Calculated properties

Calculations on CuSnNS [#166] with r²SCAN yield a volume of 14.9 Å³ per atom.

Calculations on Au12Zn3Cu [#229] (+2.4% isotropic strain within the (001) plane) with r²SCAN yield an energy relative to the unstrained cell of 3.950 meV/atom and a mean in-plane stress, positive in tension of 1.344 GPa.

Calculations on W3Co4Ag [#156] with EAM (force field) yield an elastic constant C44 of 51.35 GPa, a Poisson's ratio (Hill average) of 0.359, a longitudinal speed of sound in a polycrystal of 4.129 km/s, a transverse speed of sound in a polycrystal of 1.936 km/s and an elastic Debye temperature of 266.2 K.

With GGA-PBEsol, we obtain for K2BaMnV2O8 [#164] a volume of 14.4 Å³ per atom. In experiments on it, the volume is 15.02 Å³/atom (293 K, diffraction).

Calculations on C2H3AgClN [#11] (at a pressure of 0.5 GPa) with optB88-vdW yield a hole mass (harmonic mean over directions) of 2.085 m_e.

Calculations on Ca6Fe2O [#225] with GGA-PBEsol yield an elastic constant C44 of 23.38 GPa, a largest spin moment on one atom of 2.887 μB, a Poisson's ratio (Hill average) of 0.313, a longitudinal speed of sound in a polycrystal of 4.414 km/s, a transverse speed of sound in a polycrystal of 2.304 km/s and an elastic Debye temperature of 262.6 K.

Calculations on Y2AsBi [#123] with r²SCAN yield a formation energy of -1.40 eV per atom.

Calculations on MnAu2Ag6 [#2] ([100] axis strained uniaxially by +1%) with HISS yield a magnetic moment of 0.52 μB per atom.

With r²SCAN, we obtain for Ir3Si4 [#166] a density of 10.70 g/cm³, a mean distance to the nearest neighbour of 2.405 Å, a lattice constant a of 3.733 Å, a lattice constant c of 26.59 Å and a mean distance from the Si site to its first shell of neighbours of 2.513 Å. In the lab, Ir3Si4 (Rh3Si4 type, Pnma) shows a density of 11.36 g/cm³ (powder, X-ray density).

Calculations on Mg2PdGaO6 [#146] with GGA-PBEsol yield a theoretical band gap of 0.00 eV.

Calculations on UFe2Ge2 [#139] with SevenNet-0 (machine-learned potential) yield a volume of 15.6 Å³ per atom.

Calculations on Mg2CdS2Te [#36] with r²SCANh yield a theoretical smallest direct gap of 3.320 eV.